Simulation summary

Hf3Si (Pm-3m) (on the lattice of Ti3Si) was studied in HSE06 hybrid DFT, where its density of states within about 0.2 eV of the Fermi level equals 0.665 states/eV per atom and its mean Fermi velocity equals 4.589 10⁵ m/s.
ZrNiAs (P63/mmc) was studied in DFT (PBEsol), where its density equals 7.967 g/cm³, its mean distance to the nearest neighbour equals 2.447 Å, its lattice constant a equals 3.869 Å, its lattice constant c equals 7.229 Å and its mean distance from the Zr site to its 12 nearest neighbours equals 2.873 Å.
Within DFT (PBEsol), Pd₃V₂Nb (#123) is found to have a volume of 14.3 Å³/atom.
RhLuH₆ (#166) was studied in TASK, where its mean electron effective mass equals 0.48 m_e.
Within DFT (PBEsol), Zn₂PtTa (#99) is found to have an elastic constant C13 of 136.6 GPa, an elastic constant C33 of 189.4 GPa, an elastic constant C44 of 111.7 GPa, a Drude plasma energy (mean over directions) of 4.580 eV, a Drude plasma energy (in the basal plane) of 4.585 eV and a Drude plasma energy (along c) of 4.570 eV.
Within HSE06 hybrid DFT, Ga₂InAlS₄Se₂ (#1) ([010] axis strained by +2.4%, remaining dimensions unchanged) is found to have a calculated band gap of 1.65 eV.
Au₂ScMg (#194) was studied in r²SCAN+SOC, where its volume equals 19.1 Å³/atom.
HgCd₃STe₃ (#156) was studied in DFT (PBEsol), where its lowest optical phonon at the zone centre (negative if imaginary) equals 19.81 cm⁻¹.
Within r2SCAN meta-GGA, PtV₂ (#69) (in the V₂Ni lattice) is found to have a lowest optical phonon at the zone centre (negative if imaginary) of 107.7 cm⁻¹.
When CaWO4 (I41/a) is measured, the highest zone-centre phonon is 911 cm⁻¹ (room-temperature Raman scattering). Within HSE06 hybrid DFT, calcium wolframate (#88) (remark: without LO-TO splitting) is found to have a highest zone-center phonon frequency of 949 cm-1.
Within r2SCAN meta-GGA, Ir₂GeSb (#26) is found to have a phonon-limited resistivity at 300 K of 20.1 μΩ cm.
Within DFT (PBEsol), Zn₃MoTi₂ (#123) (remark: doubtful) is found to have a resistivity from phonons at 300 K (in the basal plane) of 21.83 μΩ cm.